Experiment gives Ni2HfAl (Fm-3m) a superconducting temperature of 0.74 K. When Heusler Ni2HfAl is calculated with anisotropic Eliashberg theory in r2SCAN, the anisotropic Migdal–Eliashberg critical temperature Tc calculated with r²SCAN is 2.9 K.
We ran r²SCAN on FeSb4 (space group C2/m) (no spin) and found that its ΔHf is 0.1 eV per atom.
We ran r2SCAN+rVV10 on a (-211) slab of triclinic Na13Cd2 (space group P-1) and found that its work function φ is 2.9 eV.
When orthorhombic Ti3O3N2 (space group Cmcm) is calculated with BSE on r2SCAN, the nitrogen K-edge XANES linear dichroic signal is 1.59 Mb and the redshift of the first nitrogen K-edge peak from the conduction band onset by the Bethe-Salpeter equation is -0.1 eV.
When a (10-11) slab of trigonal Bi4GeSe7 (space group P-3m1) is calculated with r²SCAN (remark: perhaps lowered by a distortion), the surface energy per unit area is 0.3 J/m2.
We ran r2SCAN+U on rhombohedral La2CoGaO6 (space group R-3) and found that its net magnetization is 0.0 Bohr magnetons per atom.
We ran the Bethe-Salpeter equation for an X-ray absorption spectrum (on r2SCAN's bands) on triclinic ZnHPO4·H2O (space group P-1) (remark: at one of O's 15 sites) and found that its σ_abs at the first O K-edge XAS peak (BSE) is 2.80 Mb.
When cubic TbHoFe4 (space group F-43m) (j: 1.1, double counting: fixed, bands: r2scan, kelvin: 600, wavelength: 5000) is calculated with r2SCAN+DMFT at 600 K with J = 1.1 eV and a fixed double counting, paramagnetic, from the conductivity under 0.5 eV, the DMFT plasma energy from the partial conductivity sum rule with a cutoff of 0.5 eV is 4.21 eV.
We ran HSE on hexagonal RbYTe2 (space group P6_3/mmc) and found that its theoretical bandgap is 2.1 eV.
We ran PBEsol, from the optical spectrum on hexagonal Ti4GeN3 (space group P6_3/mmc) (wavelength: 633, thickness: 10) and found that its intraband plasma frequency is 4.30 eV.
When a (100) slab of monoclinic ScGaO3 (space group C2/m) is calculated with r²SCAN, the surface energy per unit area is 0.7 J/m2.
We ran r²SCAN on orthorhombic Co2Ge3O8 (space group Pmn2_1) and found that its elastic shear modulus is 69 GPa and its Young's modulus is 182 GPa.
When rhombohedral NaInS2 (space group R-3m) is calculated with r2SCAN's bands fitted to HSE06's (with spin-orbit coupling), the HSE06 band gap of the underlying bands, including spin–orbit coupling is 2.81 eV.
When tetragonal FeRh3Al4 (space group P4/mmm) is calculated with r²SCAN, the ΔHf is -0.9 eV per atom.
We ran r2SCAN+rVV10 on Sc4SbTe4 (space group I4/m) and found that its volume per atom is 28 Å3/atom.
We ran optB86b-vdW on tetragonal La5IrSe4 (space group I4/mmm) and found that its volume per atom is 28 Å3/atom.
We ran r²SCAN on a (001) slab of tetragonal Fe5SiB2 (space group I4/mcm) and found that its work function φ is 4.7 eV.
We ran r²SCAN on monoclinic Na5Zr2F13 (space group C2/m) and found that its net magnetization is 0.0 Bohr magnetons per atom.
In the lab, NbB2 (P6/mmm) shows a superconducting temperature of 0.62 K (AlB2 type). When hexagonal NbB2 is calculated with isotropic Eliashberg theory in r2SCAN, the isotropic Migdal–Eliashberg critical temperature is 12.4 K.
When Ca2Zr3O8 (space group C2/m) is calculated with harmonic phonons in HSE06 (as a correction to r2SCAN's), the 1D u_rms (Zr, 298 K, HSE06) is 0.07 angstrom and the average vibrational frequency of Zr (HSE06) is 229 cm⁻¹.
When orthorhombic KGeON (space group Pca2_1) is calculated with Boltzmann equation in r2SCAN, the proportion of κL due to wave-like phonon tunnelling at room temperature (Boltzmann equation, r2SCAN) is 7.00 %, the r2SCAN Boltzmann-transport lattice thermal conductivity anisotropy (highest/lowest direction) at room temperature is 3.31, the lowest directional κL at room temperature (r2SCAN, phonon BTE) is 1.83 W/m·K, the average phonon linewidth-to-frequency ratio at room temperature from the Boltzmann transport equation with r2SCAN is 2.10 % and the lattice thermal conductivity (κxx + κyy + κzz)/3 at room temperature in r2SCAN is 4.1 W/m·K.
When cubic TiOsBe2 (space group Fm-3m) is calculated with r²SCAN, the volume per atom is 11 Å3/atom.
When YSc2N3 (space group P-3m1) (temperature: 300, grain: 1) is calculated with r²SCAN, the maximum directional lattice thermal conductivity at room temperature from the Boltzmann transport equation with r2SCAN is 16.39 W/m·K, the isotopically pure average lattice thermal conductivity at room temperature (r2SCAN, BTE) is 15.89 W/m·K, the Γ_4ph/Γ_total of heat-carrying phonons at room temperature (r2SCAN, BTE) is 5.5 %, the r2SCAN BTE mean free path Λ50 at 50% thermal conductivity accumulation at room temperature is 39.6 nm, the κL along a at room temperature (BTE, r2SCAN) is 16.39 W/m·K and the κL along b at room temperature (r2SCAN, phonon BTE) is 16.39 W/m·K.
In experiments on NdAlGe (I41md), the saturation moment per atom is 0.9367 μB (tetragonal LaPtSi type, 1.8 K, high-field magnetisation). When NdAlGe (space group I41md) is calculated with r²SCAN (remark: 4f moments left out), the net magnetization is 0.0 Bohr magnetons per atom.